Calculated properties

Experimentally, VNi3 (I4/mmm) at ambient pressure has a volume of 11.14 Å³/atom (diffraction). DFT-PBE gives D022 VNi₃ (at 16 GPa) a volume of 10.5 Å³/atom.

In the lab, AlAs (F-43m) shows a volume of 22.67 Å³/atom (diffraction). revTPSS predicts that rock-salt AlAs has a volume of 18.1 Å³/atom.

As measured, LiNbO3 (R-3) has a volume of 11.26 Å³/atom (diffraction). vdW-DF-cx predicts that ilmenite-type LiNbO₃ has a volume of 11.1 Å³/atom.

DFT-PBE gives MgCd₂HgS₄ in Amm2 a volume of 25.5 Å³/atom.

In experiments on TiRh (P4/mmm), the volume is 14.95 Å³/atom (diffraction). DFT-PBE gives B2 TiRh a volume of 15.0 Å³/atom.

DFT-PBE predicts that MgZnSe₂ in P3m1 (ε_biax = +0.8% in the (0001) plane) has a volume of 25.5 Å³/atom.

Experimentally, VN (Fm-3m) has a volume of 8.82 Å³/atom (293 K, diffraction). DFT-PBEsol predicts that VN in Fm3̄m has a volume of 8.4 Å³/atom.

PET-OMat-S (machine-learned potential) gives FePtNi₂ in Pmma (-2.4% [100] uniaxial strain) a volume of 12.3 Å³/atom.

DFT-PBEsol predicts that Ti₃MoSi₃Ge in Pmm2 (ε_biax = +2.4% in the (100) plane) has a volume of 14.8 Å³/atom.

DFT (LDA) predicts that Si₅C₄Ge in R3m has a volume of 12.0 Å³/atom.

When PbTiO3 (P4mm) is measured, the volume is 12.66 Å³/atom (90 K, diffraction). vdW-DF predicts that cubic PbTiO₃ in Pm3̄m has a volume of 12.9 Å³/atom.

Experimentally, unstrained CoSi2 (Fm-3m) has a volume of 12.87 Å³/atom (diffraction). DFT-PBE gives fluorite-type CoSi₂ in Fm3̄m (ε_biax = +1.5% in the (001) plane) a volume of 13.0 Å³/atom.